Compound; Space group; Case; measured; Theory; Computed band gap [eV]
SrMg2PAs; P4mm; -; -; HSE03; 2.13
ordered Ge0.5Si2Sn0.5C2; Imm2; under biaxial strain of -1% in the (001) plane; -; LDA; 0.00
SiO2; C2; -; SiO2 (amorphous): band gap 8.9 eV (approximate); BLYP+D3(BJ); 6.05
ordered In0.5Ga0.5P0.5As0.5; P3m1; +1% equibiaxial strain in (11-20), other strain components zero; -; PBE0@PBE; 1.58
Sr2SnS4; Ama2; [100] axis strained uniaxially by +2%; -; HSE06@PBE; 3.52
Pb2SbNbO6; Amm2; under biaxial strain of +2.4% in the (001) plane; -; r2SCAN; 0.93
Hg3Zn3SeTe5; P3m1; under biaxial strain of +1.5% in the (0001) plane; -; HSE06; 0.56
Ru2Co2CuAl3; P2/m; under biaxial strain of +1.5% in the (001) plane; -; PBE; 0.00
Cs4Sb3Br3; Cm; -; -; PBEsol; 0.00
ordered Sn0.5Si1.5Ge3Pb; P31m; under biaxial strain of -0.8% in the (0001) plane; -; HSE03; 0.00
ordered InGa0.5Al0.5O3; P-6m2; -; -; PBE; 1.44
ScSb3Se3Te3; R3m; -; -; optB88-vdW; 0.18
GaAl3O6; R3; -2.4% biaxial strain in the (0001) plane; GaAl3O6 (alloy, R-3c): band gap 7.88 eV (film, XPS energy-loss onset); r2SCAN; 5.72
SnTi3S8; P-4; at the lattice parameters of SnTi3Se8; -; r2SCANh; 2.37
V3S4Se2; P-3m1; on the lattice of Sn3S4Se2; -; rVV10; 0.00
ordered In0.5Ga0.5FeO3; P-3m1; under biaxial strain of +0.75% in the (10-10) plane; -; PBE; 0.00
KAlTi2O6; Pmm2; -; -; PBEsol; 3.24
ordered Sc0.25Al0.75N; Cm; -; -; PBEsol; 3.40
CaBe2As2; P-3m1; -1% uniaxial strain along [0001]; -; HSE06@PBE; 1.35
ZrSiC2; P3m1; under biaxial strain of +1.6% in the (0001) plane; -; r2SCAN+D3(BJ)-ATM; 1.21
w-BN; -; -; BN (hexagonal (α-BN), P63/mmc): band gap 6.0 eV (approximate); HSE06@PBE; 6.54
ordered In0.5Ga0.5Se; -; sheet, uniaxial strain εxx = +0.8%, x ∥ shortest lattice vector; -; HSE06@PBE; 2.43
VPtTe4; P2/m; +1% biaxial strain in the (001) plane; -; LDA; 0.00
TiSi3O8; Cmmm; -; -; PW91; 1.81